compound; space group; case; functional; result; experiment
Sr5MgS6; C2/m; +2.4% uniaxial strain along [010]; DFT-r2SCAN; volume 26 Å³/atom; -
Bi2Sn3P6; R3m; on the lattice of Bi2Sn3As6; DFT (LDA); density of states within about 0.4 eV of the Fermi level 0.258 states/eV per atom; -
Fe3N (triiron nitride); P6322, no. 182; -; DFT-PBEsol; "density of states within about 0.2 eV of the Fermi level 0.859 states/eV per atom; spin polarisation near the Fermi level -33.15 %; largest spin moment on one atom 1.886 μB"; ordered moment 2.2 μB (powder, for Fe, 4.2 K, time-of-flight neutron diffraction)
CaMgAsI; R-3m, no. 166; -; HSE06+D3; "density 3.728 g/cm³; mean distance to the nearest neighbour 2.870 Å; lattice constant a 4.360 Å; lattice constant c 43.21 Å; mean distance from the As site to its 7 nearest neighbours 2.840 Å"; -
Ba2HfS4; I4/mmm, no. 139; -; DFT-r2SCAN; "lowest optical phonon at the zone centre (negative if imaginary) 57.72 cm⁻¹; mean electronic relative permittivity 6.086; long-wavelength refractive index (mean over directions) 2.467"; -
ZrNi2Cu; P4/mmm, no. 123; -; MACE-MPA-0 (machine-learned potential); energy of formation -0.2 eV/atom; -
CdHfO3; R-3; -; DFT-PBEsol; volume 13 Å³/atom; -
BaBiPO6; P312; -; AM05; calculated band gap 1.6 eV; -